Crystal, Space group, Theory, Volume [Å³/atom], experiment
rhombohedral silicon monotelluride, R3m, r²SCAN+rVV10, 25, -
Mo2RuAl4B2, Pmmn, DFT-r2SCAN, 12, -
LuHf3Be4Ge3Si, P-6m2, DFT-r2SCAN, 15, -
delafossite CuAlO2, R-3m, DFT-r2SCAN, 10, volume 10.04 Å³/atom (diffraction)
cubic actinium phosphide, Fm-3m, DFT-HSE06, 31, -
monoclinic ordered Tl2SiTe2.5Se0.5, C2, r²SCAN+rVV10, 35, -
rhombohedral ordered Ta1.5Nb1.5Ga, R32, DFT-r2SCAN, 17, -
monoclinic La2TiNbO3N3, Pm, DFT-r2SCAN, 13, -